First-principles data

compound & space group & method & r2SCAN gap with SOC [eV] & experiment \\
\hline
cubic YCo4Au3O12 & #204 & r2SCAN + SOC & 0.79 & - \\
PbSiF6 & R-3m & r2SCAN + SOC & 5.86 & - \\
La2TiN3H & Immm & r2SCAN + SOC & 0.28 & - \\
monoclinic Ba3OS2 & #15 & r2SCAN + SOC & 3.17 & - \\
rhombohedral CsScSe2 & #166 & r2SCAN + SOC & 1.50 & - \\
monoclinic Na2ZnHf2Se6 & #12 & r2SCAN + SOC & 1.19 & - \\
monoclinic Cs6AlSb3 & #11 & r2SCAN + SOC & 1.07 & - \\
trigonal CsW3Br3Cl4 & #163 & r2SCAN + SOC & 3.22 & - \\
KPaI6 & C2/m & r2SCAN + SOC & 1.32 & - \\
monoclinic CsPbTaO4 & #11 & r2SCAN + SOC & 3.51 & - \\
monoclinic CoAu2InO6 & #15 & r2SCAN + SOC & 1.17 & - \\
K4Zr5O12 & P-3m1 & r2SCAN + SOC & 3.69 & - \\
rhombohedral NaBiSe2 & #166 & r2SCAN + SOC & 0.90 & - \\
triclinic C6H24N4O8 & #2 & r2SCAN + SOC & 5.10 & - \\
triclinic C12H11N3OS & #2 & r2SCAN + SOC & 2.44 & - \\
rhombohedral Ca6N2Se3 & #167 & r2SCAN + SOC & 2.27 & - \\
triclinic C15H11ClN4 & #2 & r2SCAN + SOC & 2.16 & - \\
orthorhombic FrMgAuS2 & #67 & r2SCAN + SOC & 2.25 & - \\
NaLi2PaS4 & P2/m & r2SCAN + SOC & 1.52 & - \\
rhombohedral CuRhS2 & #166 & r2SCAN + SOC & 0.88 & - \\
SrLa2Se4 & Pnma & r2SCAN + SOC & 1.82 & - \\
monoclinic NaCaBeF5 & #15 & r2SCAN + SOC & 7.50 & - \\
orthorhombic AgTe2F11 & #46 & r2SCAN + SOC & 1.53 & - \\
monoclinic C14H17NO3S & #4 & r2SCAN + SOC & 4.45 & - \\
monoclinic SrCrThN4 & #11 & r2SCAN + SOC & 1.95 & - \\
orthorhombic PdSeO3 & #62 & r2SCAN + SOC & 1.34 & PdSeO3 (P21/m): optical gap = 2.71 eV (nanostructure, 2 layers, UV-vis absorption) \\
triclinic C8H26Br6O4S4Te & #2 & r2SCAN + SOC & 2.62 & - \\
orthorhombic Ag2SnSe3 & #43 & r2SCAN + SOC & 0.38 & Ag2SnSe3 (phase not stated): band gap = 0.81 eV (293 K, photoelectric gap, photoconductivity) \\
orthorhombic K3VTe2Se2 & #42 & r2SCAN + SOC & 0.85 & - \\
cubic ZrIrBi & #216 & r2SCAN + SOC & 0.42 & - \\
orthorhombic BaSn2O3 & #74 & r2SCAN + SOC & 0.93 & - \\
triclinic C19H14F3OP & #2 & r2SCAN + SOC & 4.19 & - \\